When cubic CuZn₃Te₄ (space group P4̄3m) is calculated with PET-OMat-S (machine-learned potential), the elastic-constant Debye temperature TD is 177.0 K.

When monoclinic ordered Cu₅Sn₀.₅Ge₀.₅ (space group C2/m) is calculated with r²SCAN+SOC, the mean density of states in a window of roughly ±0.4 eV centred on EF is 0.277 states/eV per atom and the ΔH_mix relative to Cu₅Ge (Cmmm) and Cu₅Sn (Cmmm) is 7.094 meV/atom.

When monoclinic Cs₂TiF₄Cl₂ (space group C2/m) (+1.6% biaxial strain in (001), no Poisson relaxation) is calculated with PBEsol (remark: without LO-TO splitting), the top zone-centre optical mode is 583 1/cm.

We ran BEEF-vdW on monoclinic Sc₆BiAs₂Se₃ (space group C2/m) and found that its mean density of states in a window of roughly ±0.4 eV centred on EF is 0.509 states/eV per atom.

We ran HSE06 on monoclinic ordered AlP₀.₅Sb₀.₅ (space group Cm) and found that its Al–neighbour distance averaged over the 4 closest atoms is 2.522 Å.

When orthorhombic Si₇C (space group Pmm2) (-2.4% uniaxial strain parallel to [100]) is calculated with HSE06, the V/N is 16.9 Å3/atom.

When rhombohedral NaBiSeTe (space group R3m) is calculated with HSE06 (remark: doubtful), the harmonic average of the effective mass of holes over crystal directions is 0.572 m0.

When hexagonal Ti₂PtCuAl₂ (space group P6̄m2) is calculated with r2SCAN, the lattice parameter a is 4.346 Å, the unit-cell parameter c is 5.482 Å, the crystallographic density Dx is 7.561 g/cm³ and the mean nearest-neighbor separation is 2.583 Å.

When cubic MnAl (space group Pm3̄m) (+2% biaxial strain in (111), no Poisson relaxation) is calculated with HSE06, the lowest ω_opt(Γ) (< 0 if imaginary) is 258.9 1/cm.

We ran MS2 on cubic NbO (space group Pm3̄m) (+1% axial strain along [111] at fixed cross-section) and found that its calculated VBM–CBM gap is 0.00 eV. Measurements on unstrained NbO (Pm-3m) find a band gap of 0 eV (a metal, no gap).

We ran r2SCAN on tetragonal Sr₃In₂O₅Se (space group P4/mmm) (lattice parameters set to Ba₃In₂O₅Se values) and found that its calculated smallest valence-to-conduction band gap at the same k-point is 0.580 eV.

When monoclinic Y₃Sc₂InN₆ (space group C2/m) is calculated with HSE06, the lowest ω_opt(Γ) (< 0 if imaginary) is 79.40 1/cm.

We ran optB88-vdW on rhombohedral InTe (space group R3̄m) (ε_biax = -1.6% in the (0001) plane) and found that its calculated VBM–CBM gap is 0.39 eV. As measured, unstrained InTe (I4/mcm) has a band gap of 0.22 eV (polycrystal, optical absorption).

We ran MN15 on CuAu-ordered Ga₀.₅Al₀.₅N and found that its calculated smallest valence-to-conduction band gap at the same k-point is 5.992 eV.

When rhombohedral ordered MgS₀.₇₅Te₀.₂₅ (space group R3m) is calculated with LDA, the harmonic average of the effective mass of holes over crystal directions is 0.413 m0.

We ran SevenNet-l3i5 (machine-learned potential) on tetragonal LaCuTe₂ (space group P4̄2₁m) and found that its highest Γ-point phonon frequency of the simulation cell is 157.2 1/cm.

We ran MACE-MPA-0 (machine-learned potential) on trigonal BaCdO₂ (space group P3₁21) and found that its Hill shear modulus is 14.65 GPa, its VRH-averaged elastic modulus E is 40.97 GPa, its elastic constant C11 is 94.83 GPa, its elastic constant C12 is 70.72 GPa, its elastic constant C13 is 47.96 GPa and its elastic constant C33 is 86.13 GPa.

We ran PET-MAD-S 1.6 (machine-learned potential) on monoclinic YHfAg (space group P2₁/m) and found that its highest Γ-point phonon frequency of the simulation cell is 177.4 1/cm.

We ran HSE06 on rhombohedral Li₂TlAsBr₆ (space group R3̄) and found that its formation energy is -1.08 eV per atom.

When Eu2GaAl (space group R3m) is calculated with HSE06+D3(BJ), the V/N is 28.4 Å3/atom.

We ran EAM (force field) on monoclinic PdCu₂ (space group C2/m) (pressurized to 8 GPa) and found that its V/N is 12.2 Å3/atom.

When rhombohedral Cd₄Zn₃S₅Te₂ (space group R3m) (ε_biax = +0.5% in the (0001) plane) is calculated with HISS, the calculated VBM–CBM gap is 0.89 eV.

When orthorhombic Zn₂InPN₄ (space group Pmn2₁) is calculated with PBEsol, the formation energy is -0.39 eV per atom.

When Nb2Co2GaSb (space group I-42d) is calculated with r2SCAN, the formation energy is -0.40 eV per atom.

When tetragonal ZrSnO₄ (space group I4₁/amd) is calculated with BEEF-vdW (remark: without LO-TO splitting), the top zone-centre optical mode is 795 1/cm.

When cubic FeCoAl₂ (space group Fm3̄m) is calculated with EAM (force field), the V/N is 13.2 Å3/atom.

When MnB2 (space group P63/mmc) (on the lattice of WB2) is calculated with PBEsol (remark: without LO-TO splitting), the top zone-centre optical mode is 839 1/cm.

We ran PBEsol on Si3Se4 (space group Pbam) (+0.8% uniaxial strain along [010]) (remark: doubtful: it relaxed to a cell whose proportions differ from the given one's by over 8%; without LO-TO splitting) and found that its top zone-centre optical mode is 381 1/cm.

When MgNaAgSnS4 (space group I-4) (+0.8% uniaxial strain along [001]) is calculated with PBEsol, the low-frequency dielectric constant is 8.0.

When GaAl4AsSb4 (space group R3m) (+1.5% biaxial strain in the (0001) plane) is calculated with PBEsol (remark: doubtful: the gap is so narrow that the bands may be crossed or inverted), the calculated smallest valence-to-conduction band gap at the same k-point is 0.088 eV.

When Al4CS2O2 (space group Cmc21) is calculated with rMS-RPBEl, the formation energy is -1.38 eV per atom.

We ran vdW-DF3-opt1 on monoclinic BeZn₂STeSe (space group C2) (remark: doubtful: it includes the strain energy of another functional's geometry) and found that its formation energy is -0.65 eV per atom.